DFT results

When rhombohedral cadmium metastannate (R32) is calculated with SevenNet-l3i5 (machine-learned potential) (remark: without LO-TO splitting), the maximum zone-center phonon frequency (no LO-TO splitting) is 599 1/cm.
We ran PET-OMat-S (machine-learned potential) on tetragonal V₇Ge (vanadium germanide) (I4/mmm) (remark: without LO-TO splitting) and found that its maximum zone-center phonon frequency (no LO-TO splitting) is 282 1/cm.
When hexagonal molybdenum phosphide (P6₃/mmc) (ε_biax = +1% in the (0001) plane) is calculated with DFT-LDA (remark: without LO-TO splitting), the maximum zone-center phonon frequency (no LO-TO splitting) is 467 1/cm. When unstrained MoP (P-6m2) is measured, the highest zone-centre phonon is 409 cm⁻¹ (single crystal, Raman at room temperature).
When L12 PtCo₃ is calculated with EAM (force field) (remark: without LO-TO splitting), the maximum zone-center phonon frequency (no LO-TO splitting) is 278 1/cm.
We ran PET-OMat-S (machine-learned potential) on trigonal Sr-Mg-Li-Ga compound SrMgLi₂Ga₂ (P3̄m1) (remark: without LO-TO splitting) and found that its maximum zone-center phonon frequency (no LO-TO splitting) is 360 1/cm.
When C8H6I4 (P-1) (at 1.5 GPa) is calculated with rVV10 (remark: without LO-TO splitting), the maximum zone-center phonon frequency (no LO-TO splitting) is 3098 1/cm.
We ran DFT-LDA on cubic InAuSb (indium gold antimonide) (F4̄3m) (remark: without LO-TO splitting) and found that its maximum zone-center phonon frequency (no LO-TO splitting) is 114 1/cm.
We ran PET-OMAD-S (machine-learned potential) on Hf4NbN4 (I4/m) (remark: without LO-TO splitting) and found that its maximum zone-center phonon frequency (no LO-TO splitting) is 589 1/cm.
We ran PET-OMat-S (machine-learned potential) on SnGe3C2 (P3m1) (remark: without LO-TO splitting) and found that its maximum zone-center phonon frequency (no LO-TO splitting) is 637 1/cm.
We ran DFT-LDA on rhombohedral Sr-Pd-Al compound Sr₂PdAl (R3m) (remark: without LO-TO splitting) and found that its maximum zone-center phonon frequency (no LO-TO splitting) is 301 1/cm.
When CaGa2Bi2 (P63/mmc) is calculated with MACE-MPA-0 (machine-learned potential) (remark: without LO-TO splitting), the maximum zone-center phonon frequency (no LO-TO splitting) is 200 1/cm.
When cubic Tb-Pt-Au compound TbPt₄Au (F4̄3m) is calculated with PET-OMat-S (machine-learned potential) (remark: without LO-TO splitting), the maximum zone-center phonon frequency (no LO-TO splitting) is 241 1/cm.
We ran SevenNet-0 (machine-learned potential) on orthorhombic MgTaO₃ (magnesium tantalum oxide) (Cmcm) (remark: without LO-TO splitting) and found that its maximum zone-center phonon frequency (no LO-TO splitting) is 835 1/cm.
When cubic Pd-Cu-In compound Pd₄CuIn (F4̄3m) is calculated with GGA-PBEsol (remark: without LO-TO splitting), the maximum zone-center phonon frequency (no LO-TO splitting) is 347 1/cm.
We ran GGA-PBEsol on Zr4NbN4 (I4/m) (remark: without LO-TO splitting) and found that its maximum zone-center phonon frequency (no LO-TO splitting) is 583 1/cm.
We ran PET-MAD-S 1.6 (machine-learned potential) on cubic PdSi₂ (palladium silicide) (Fm3̄m) (remark: without LO-TO splitting) and found that its maximum zone-center phonon frequency (no LO-TO splitting) is 254 1/cm.
When tetragonal Mn-Ga-Al compound Mn₅Ga₂Al (I4/mmm) is calculated with MACE-MPA-0 (machine-learned potential) (remark: not the ground state; without LO-TO splitting), the maximum zone-center phonon frequency (no LO-TO splitting) is 304 1/cm.
When Ba6Bi3N2 (I4/mmm) is calculated with GGA-PBEsol (remark: without LO-TO splitting), the maximum zone-center phonon frequency (no LO-TO splitting) is 304 1/cm.
When orthorhombic CaSn₂Te₃ (calcium tin telluride) (Immm) is calculated with GGA-PBEsol (remark: without LO-TO splitting), the maximum zone-center phonon frequency (no LO-TO splitting) is 173 1/cm.
When triclinic C₆H₄S₄ (P1̄) (under 0.5 GPa) is calculated with CHGNet 0.3.0+D3(BJ) (machine-learned potential) (remark: without LO-TO splitting), the maximum zone-center phonon frequency (no LO-TO splitting) is 3276 1/cm.
When monoclinic P₄SO₆ (P2₁/c) is calculated with HSE06+D3(BJ) (remark: without LO-TO splitting), the maximum zone-center phonon frequency (no LO-TO splitting) is 1015 1/cm.
When SbGaF6 (R-3) is calculated with SevenNet-l3i5 (machine-learned potential) (remark: without LO-TO splitting), the maximum zone-center phonon frequency (no LO-TO splitting) is 527 1/cm.
We ran GGA-PBEsol on Lu3PdNi2 (P4/mmm) (remark: without LO-TO splitting) and found that its maximum zone-center phonon frequency (no LO-TO splitting) is 146 1/cm.
We ran SevenNet-l3i5 (machine-learned potential) on GeRhF6 (R-3) (remark: without LO-TO splitting) and found that its maximum zone-center phonon frequency (no LO-TO splitting) is 534 1/cm.